At the WC level, TaNbCo6 in P4/mmm (1 + 1 superlattice) shows a near-Fermi-level density of states (DOS, window half-width ≈ 0.4 eV) of 1.069 states/eV per atom.

At the GGA-PBEsol level, tetragonal TaTi in P4/nmm (4 + 4 superlattice) shows a cell volume per atom of 17.1 Å³ per atom.

According to PET-OMat-S (machine-learned potential), orthorhombic Ni$_2$Pd$_2$Si in Cmm2 (2 + 2 superlattice) has a bulk modulus B$_0$ of 163 GPa.

According to GGA-PBEsol, tetragonal LaYAl$_2$O$_6$ in P4/mmm (2 + 2 superlattice) has a formation enthalpy of -3.39 eV/atom.

According to DFT-LDA, cubic Mo$_6$AlPt in Pm$\bar{3}$ (1 + 1 superlattice) (remark: doubtful: it includes the strain energy of another functional's geometry) has a formation enthalpy of -0.18 eV/atom.

According to HSE, tetragonal Pd$_2$NiPtSi$_2$ in P$\bar{4}$m2 (1 + 1 superlattice) has a near-Fermi-level density of states (DOS, window half-width ≈ 0.4 eV) of 0.130 states/eV per atom.

According to HSE, delafossite copper indium oxide has a formation enthalpy of -1.22 eV/atom.

According to PET-OMat-S (machine-learned potential), Ir2GaGe in P21/c (2 + 2 superlattice) has a Hill-averaged shear modulus G$_H$ of 62.19 GPa, a modulus of elasticity (Hill average) of 166.5 GPa, a Poisson's ratio (Voigt–Reuss–Hill average) of 0.339, a polycrystalline longitudinal elastic wave velocity v$_l$ of 4.254 km/s, a transverse sound velocity v$_t$ of the polycrystalline aggregate of 2.100 km/s and a Debye temperature from elastic wave velocities of 281.5 K.

According to HSE, rhombohedral Zn$_2$Cd$_2$SeTe$_3$ in R3m (4 + 4 superlattice) has a theoretical energy gap of 1.22 eV.

According to r²SCAN, orthorhombic Ba$_2$Ga$_6$SiGe in Aem2 (2 + 2 superlattice) (remark: doubtful) has a near-Fermi-level density of states (DOS, window half-width ≈ 0.4 eV) of 0.254 states/eV per atom.

According to GGA-PBEsol, tetragonal Sc$_3$Ru$_2$Fe in P4/mmm has a crystallographic density D$_x$ of 6.920 g/cc, an avg. NN distance r$_{NN}$ of 2.720 Å, a unit-cell parameter a of 3.167 Å, a lattice parameter c of 9.397 Å and a mean interatomic distance between iron and its 8 nearest neighbouring atoms of 2.732 Å.

According to rMS-RPBEl, cubic ScAg$_4$Sn in F$\bar{4}$3m (remark: doubtful: it includes the strain energy of another functional's geometry) has a formation enthalpy of -0.15 eV/atom.

At the GGA-PBEsol level, monoclinic Al$_6$N$_3$P$_2$As in Pm shows a cell volume per atom of 14.9 Å³ per atom.

According to GGA-PBEsol, orthorhombic FeCoSi in Pnma has a near-Fermi-level density of states (DOS, window half-width ≈ 0.4 eV) of 0.968 states/eV per atom, a spin polarization around the Fermi energy of -45.98 % and a highest spin magnetic moment among all atomic sites of 1.936 μB.

According to HSE, hexagonal gadolinium trihydride in P6$_3$/mmc has a net spin moment of 1.75 μB per atom.

According to HSE06+BSE, TiO2-II in Pbcn has a ground-state direct-exciton binding energy of 0.420 eV, an E$_{opt}$ (first bright exciton) of 3.748 eV, a strong-absorption edge at α = 10 × 10⁴ cm⁻¹ of 3.591 eV, an optical reflectivity at a wavelength of 589 nm of 20.87 % and a refractive index at 589 nm of 2.682. When TiO2 (P42/mnm) is measured, the exciton binding is 0.004 eV (by wavelength-modulated optical absorption, on a single crystal). When TiO2 (phase not stated) is measured, the refractive index is 2.584 (single crystal).